Computed values

[PBEsol, harmonic] Cu2MnSn (Fm-3m): lowest zone-centre optic phonon wavenumber calculated with PBEsol (negative when imaginary) = 134 cm⁻¹, PBEsol wavenumber of the highest mode at q = 0 with no LO-TO correction = 189 cm⁻¹, lowest cell-doubling zone-boundary phonon frequency from PBEsol (imaginary frequencies given as negative) = -37 cm⁻¹, PBEsol minimum phonon frequency ω_min (negative if imaginary, otherwise set to 0) = -37 cm⁻¹, highest phonon frequency calculated with PBEsol = 220 cm⁻¹
[a thermal average over PBEsol's bands (fitted to HSE06's, with spin-orbit coupling)] HgBeTe2 (I-42d), carriers: electrons: conduction-band conductivity mass m*σ based on HSE06 band energies = 0.317 m_e
[r²SCAN] Fe8Co (I4/mmm), (321)-oriented surface: WF = 4.05 eV
[r²SCAN] μ-Mo6Fe7, (10-11)-oriented surface: surface energy = 2.84 J m-2
[r²SCAN] KMgBr3 (Pnma): net spin moment = 0.00 μB per atom
[PBEsol+DMFT at 600 K, paramagnetic] Sr2NiMoO6 (I4/m): maximum instantaneous local moment along a single axis (DMFT) = 1.89 μB, maximum persistent local magnetic moment along one axis in the paramagnetic state (DMFT) = 1.84 μB, PM-phase electronic gap within DMFT = 2.04 eV [experiment: Sr2NiMoO6 (I4/m): band gap 2.1 eV (nanostructure, optical absorption)]
[r²SCAN] Sr3CaTi4O12 (C2): net spin moment = 0.00 μB per atom
[r²SCAN] DyMgIn (P-62m), (10-10)-oriented surface: surface energy = 1.21 J m-2
[r²SCAN] Li8Sb2Te (Immm): net spin moment = 0.00 μB per atom
[r2SCAN+rVV10] Mg4TeSe3 (Pmn21), (100) surface: surface energy = 0.55 J m-2
[r²SCAN] CaBe2As2 (P-3m1): incompressibility = 75 GPa
[r²SCAN] SrCu3Ga2 (Cmmm): incompressibility = 85 GPa
[r²SCAN] BaMg2S3 (Cmcm): volume per atom = 26.1 Å^3/atom
[r²SCAN] Zn2Ge2As3P (C2): net spin moment = 0.00 μB per atom
[r2SCAN+rVV10] LaCCl (C2/m): volume per atom = 23.1 Å^3/atom
[r²SCAN] CoNi6Al (P4/mmm): shear elastic modulus = 105 GPa, Young's modulus (Y) = 271 GPa
[r²SCAN] Sr3Ni2H9 (P-3m1): volume per atom = 10.8 Å^3/atom
[r²SCAN] MnAl2Si (P42/mnm), (111)-oriented surface, spin polarization neglected: surface energy = 1.66 J m-2
[r2SCAN+rVV10] Y4SbTe3 (I4/mmm), (100) surface: surface energy = 0.58 J m-2
[r2SCAN+rVV10] PtSnSi (R-3m): enthalpy of formation = -0.43 eV per atom
[r²SCAN] CaGe2 (P-3m1): net spin moment = 0.00 μB per atom
[r²SCAN] RuB (F-43m): maximum local magnetic moment = 0.71 μB, μ_0M_s = 0.41 T, abs(P(EF)) = 57 %, energy of the lowest non-ferromagnetic order relative to the ferromagnetic state = 61 meV per magnetic atom
[r²SCAN] V5Mn4Os (P4/mmm), (102)-oriented surface: surface energy = 2.56 J m-2
[rev-vdW-DF2] TaSe5 (Cmcm): enthalpy of formation = -0.39 eV per atom